Computed values

| compound | symmetry | case | experimental value | functional | result |
|---|---|---|---|---|---|
| r-boron nitride | No. 160 | isolated sheet, 1L | - | LDA | IP 6.09 eV |
| Cd3SeTe2 | No. 157 | - | - | r²SCAN | cell length a 7.855 Å; lattice constant c 7.428 Å; mass density 5.618 g/cc; average distance from each atom to its closest neighbor 2.735 Å; average distance between Se and its 4 nearest neighbours 2.688 Å |
| Zn3MgS3Se | No. 160 | (11-20) facet, 3.9 Å thin film | - | LDA | IP 6.34 eV |
| Ga3InS6 | No. 146 | - | - | PBE0@PBE | computed largest energy gap near the Fermi level 1.812 eV; computed energy gap between occupied and unoccupied states 1.812 eV |
| Pb2SSe | No. 160 | (11-20) facet, 8.4 Å thin film | - | HSE06@PBE | electron affinity 3.28 eV |
| InZnNiSb | No. 156 | (11-20) facet, 4.2 Å thin film | - | LDA | average DOS within approximately ±0.2 eV of the Fermi level 0.865 states/eV per atom |
| wurtzite indium monophosphide | No. 186 | (10-10) facet, 14.6 Å thin film | InP (P63mc): band gap 1.42 eV (nanostructure, 300 K, photoluminescence) | PBE+D3(BJ) | computed bandgap energy 0.89 eV |
| TaScH2 | No. 47 | Bi_Sc center, -0.75% equibiaxial strain parallel to (001), a {001} plane of the underlying tetragonal lattice, Bi doping level 25% | - | PBEsol | average DOS within approximately ±0.4 eV of the Fermi level 0.464 states/eV per atom |